Task: estimate the HSE06 hybrid DFT result for AgCs4O4P (P2_1/c, No. 14) (carriers: holes).
Answer: HSE06 hole effective mass along the lightest direction 1.46 m0, assured hole DOS mass mdh calculated with the HSE06 hybrid functional 3.92 m0, hole Fermi surface complexity factor (HSE06) 1.3, assured HSE06 complexity factor for holes 1.3 and HSE06 minimum direct VB1–VB2 splitting near the VBM 0.16 eV

Q: What does r²SCAN+rVV10 give for a SeTe3(111) slab (C2/m, No. 12)?
A: The surface energy per unit area is 0.24 J/m².

Q: What does r2SCAN meta-GGA give for ordered Ba0.2Sr0.8O (C2/m, No. 12)?
A: The net spin moment is 0.00 μB per atom.

Q: What does r²SCANh give for GeISbSn4 (I-4m2, No. 119)?
A: The volume is 34.0 Å^3/atom.

Q: What does r2SCAN meta-GGA give for Cu2SbSe2Te (Imm2, No. 44)?
A: The net spin moment is 0.00 μB per atom.

Q: What does r²SCAN+rVV10 give for the (210) facet of (C2H6)(CH4)(HCl)2(PBrF2) (P-1, No. 2) (remark: perhaps lowered by a distortion)?
A: The surface energy per unit area is 0.09 J/m².

Q: What does r2SCAN meta-GGA give for Cu2O6Y3 (I4/mmm, No. 139)?
A: The difference in %R between polarizations (λ = 633 nm) is 13 points, the imaginary part of the interband dielectric function averaged over 800–2500 nm is 0.0, the volume-normalized absorption cross-section of a small spherical particle in water, averaged over λ = 700–1350 nm is 21.8 μm² per μm³ and the volume-normalized absorption cross-section of a small spherical particle in water, averaged over λ = 400–700 nm is 3.9 μm² per μm³.

Q: What does r2SCAN meta-GGA give for Pd5Te2Tl (I4/mmm, No. 139)?
A: The e-ph-limited resistivity at room temperature, minimised over current direction is 34.25 uOhm cm, the resistivity anisotropy ρ_max/ρ_min is 3.89, the r2SCAN electron-phonon resistivity at 77 K in the Ziman approximation is 9.25 uOhm cm, the phonon-limited (1/ρ)(dρ/dT) at room temperature from r2SCAN is 0.346 % per K, the Drude mean free time of electrons at room temperature from the r2SCAN functional is 11.7 fs and the ħω_p (r²SCAN) is 3.03 eV.

Task: estimate the r2SCAN meta-GGA result for CuMoO7W (C2, No. 5).
Answer: volume 13.2 Å^3/atom

Q: What does a photodiode's simulation (drift-diffusion, with HSE06's gap and carriers and r²SCAN's spectrum) give for RhSbSe (Pbca) (wavelength: 980, thickness: 1000, diameter: 20, bias: 1, gap: HSE06, bands: hse06) (remark: for evenly absorbed light, since the calculation absorbs none)?
A: The bandwidth (BW) as a photodiode is 14.26 GHz and the saturation photocurrent density is 2515.0 A/cm².

Task: estimate the DFT (PBEsol) result for Co4Li3Si8 (Pm-3m, No. 221).
Answer: formation energy from the elements -0.45 eV atom⁻¹

Task: estimate the r²SCAN+rVV10 result for a skutterudite Ge3Ir2S3(10-14) slab.
Answer: surface energy per unit area 1.56 J/m²

Task: estimate the DFT (PBEsol) result for CaH6MgNi2 (Fm-3m, No. 225).
Answer: formation energy from the elements -0.40 eV atom⁻¹

Task: estimate the r²SCAN+rVV10 result for F3Sn (P4_2/mcm, No. 132).
Answer: formation energy from the elements -2.63 eV atom⁻¹

Task: estimate the MPB, on r²SCAN with the gap of HSE06 result for Be2N2Zn (P-3m1, No. 164).
Answer: shortest anomalous-dispersion wavelength λ_min of a waveguide 528 nm

Q: What does r2SCAN meta-GGA give for InRhS3 (I4_1/amd, No. 141)?
A: The bulk modulus B is 78 GPa.

Task: estimate the r2SCAN meta-GGA result for a BiSnTe4(0001) slab (P-3m1, No. 164).
Answer: surface energy per unit area 0.06 J/m²

Task: estimate the r2SCAN meta-GGA result for H4Mg3O (P3m1, No. 156).
Answer: crystallographic density Dx 1.76 g/cm^3, energy above the convex hull of competing phases 61 meV/atom and cohesive energy 3.05 eV atom⁻¹

Q: What does r²SCAN+D4 give for germanium monosulfide (GeS) (Cmc2_1, No. 36)?
A: The bulk modulus B is 27 GPa.
When GeS (alpha-SnS type, Pnma) is measured, the bulk modulus is 40.7 GPa.

Task: estimate the DFT (PBEsol) result for RhSb3Ti5 (P6_3/mcm, No. 193).
Answer: formation energy from the elements -0.58 eV atom⁻¹

Q: What does r2SCAN meta-GGA give for a C4La2Mg(102) slab (P4/mbm, No. 127)?
A: The surface energy per unit area is 1.25 J/m².

Q: What does r2SCAN meta-GGA give for zinc blende aluminum arsenide (temperature: 300)?
A: The lattice thermal conductivity along the c axis at room temperature (BTE, r2SCAN) is 102.14 W/m-K.
As measured, it has a thermal conductivity of 98 W/(m K) (300 K).

Q: What does r²SCAN+rVV10 give for Cu2Al2Te3Se (C2)?
A: The bulk modulus B is 62 GPa.

Q: What does r²SCAN with the coupling to phonons give for Al2YZn10 (Fmmm, No. 69)?
A: The r2SCAN Sommerfeld coefficient is 9.13 mJ/(mol K²).

Task: estimate the DFT (PBEsol) result for the (11-24) surface of CaInSn (P63/mmc).
Answer: electron work function 3.68 eV

Task: estimate the r²SCAN+rVV10 result for Al4K4Sn19 (I-43m, No. 217).
Answer: crystallographic density Dx 4.96 g/cm^3 and cohesive energy 3.30 eV atom⁻¹

Q: What does r2SCAN meta-GGA give for a Hf2O16Ta2ZnZr3(41-1) slab (P-1, No. 2)?
A: The surface energy per unit area is 1.09 J/m².

Q: What does HSE06 hybrid DFT give for monoclinic silicon arsenide?
A: The calculated smallest direct band-gap energy Eg,dir is 1.64 eV.
When SiAs (C2/m) is measured, the band gap is 1.45 eV (powder, diffuse reflectance).

Task: estimate the r2SCAN meta-GGA result for silver(I) tungstate (Ag2WO4) (Pnnm, No. 58).
Answer: calculated Kane energy at the minimum direct band gap 0.00 eV

Q: What does r2SCAN meta-GGA give for Ta2N (Pnnm)?
A: The bulk modulus B is 298 GPa.
In experiments on Ta2N (phase not stated), the bulk modulus is 360 GPa.

Task: estimate the r2SCAN meta-GGA result for FeMnNi6 (P-6m2, No. 187).
Answer: crystallographic density Dx 8.74 g/cm^3, energy above the convex hull of competing phases 31 meV/atom, cohesive energy 4.61 eV atom⁻¹ and DOS(EF) 0.51 per eV per atom

Q: What does r²SCAN, from the optical spectrum give for AlAs2K6 (Ibam, No. 72) (wavelength: 555, thickness: 200)?
A: The intraband plasma energy ħω_p is 1.79 eV.